Simulation summary

Co7O8 [I-4m2, No. 119] by r²SCAN+U => calculated bandgap energy 0.7 eV
PtTl2BrCl3 [Amm2, No. 38] by HSE06 => calculated bandgap energy 2.2 eV
Al2Zn2Ba [I4/mmm, No. 139] by r2SCAN => calculated bandgap energy 0.0 eV
RbKAgAs [Ama2] by DD-RSH-CAM with spin-orbit coupling => calculated bandgap energy 2.2 eV
LaB3O6 [R3, No. 146] by HSE06 => calculated bandgap energy 7.2 eV
PtCs2Te2 [Cmcm, No. 63] by HSE06 => calculated bandgap energy 0.9 eV
PdCuO2 [Pmmm, No. 47] by PBE => calculated bandgap energy 0.0 eV
RuNiNaB2 [F222, No. 22] by PBE => calculated bandgap energy 0.0 eV
MgH2SO4F2 [P2_1/c, No. 14] by HSE06+D3 => calculated bandgap energy 8.5 eV
MoHgO4 [C2/c, No. 15] by an optimally tuned hybrid with spin-orbit coupling => calculated bandgap energy 3.9 eV
AuCs [Pm-3m, No. 221] by evGW0 => calculated bandgap energy 2.3 eV [observed: optical gap 2.6 eV (optical absorption)]
TiCdLi2O4 [I-42m, No. 121] by r²SCANh => calculated bandgap energy 4.4 eV